First-principles data

Ca2Ag in I4/mcm
functional: optPBE-vdW
computed E_gap: 0.00 eV

ScZn2GaAl in Imm2
functional: PET-OMat-S (machine-learned potential)
atomic volume: 17.4 Å³/atom

Cs₂H₄AsP in #44
functional: r²SCAN+D3(BJ)
atomic volume: 22.4 Å³/atom

SrCAs2 in R-3m
functional: LDA
computed E_gap: 0.55 eV

Zr7Cr in Cmmm, on the lattice of Ta7Cr
functional: SevenNet-0 (machine-learned potential)
lowest zone-center optical phonon frequency (negative if imaginary): 63.47 cm-1

AlBa₃O₅ in #140
functional: HISS
DOS near E_F (about ±0.4 eV): 0.531 states/eV per atom

Al in Fm-3m, -1.2% uniaxial strain along [111]
functional: GGA-PBEsol
atomic volume: 16.1 Å³/atom
observed: unstrained Al (Fm-3m): volume 16.60 Å³/atom (diffraction)

ReAgO₄ in #88
functional: PET-OMat-S (machine-learned potential)
atomic volume: 14.9 Å³/atom
observed: volume 14.18 Å³/atom (297 K, diffraction)

PdRbCsH₄ in #47
functional: r²SCAN+SOC
enthalpy of formation: -0.33 eV atom⁻¹

Y₆C₃SeS₂ in #12
functional: HISS
ΔH_mix relative to Y₂CS (R3̄m) and Y₂CSe (R3̄m): 5.172 meV/atom

TiMo5 in C2/m
functional: HISS
computed E_gap: 0.00 eV

Zn₂CuTa in #99
functional: r²SCAN
phonon resistivity ρ_ph perpendicular to c at room temperature: 9.899 uOhm cm
phonon-limited electrical resistivity ρ_c at room temperature: 16.17 uOhm cm
electron-phonon coupling constant λ: 0.372
mean free path l_e of conduction electrons at room temperature: 10.02 nm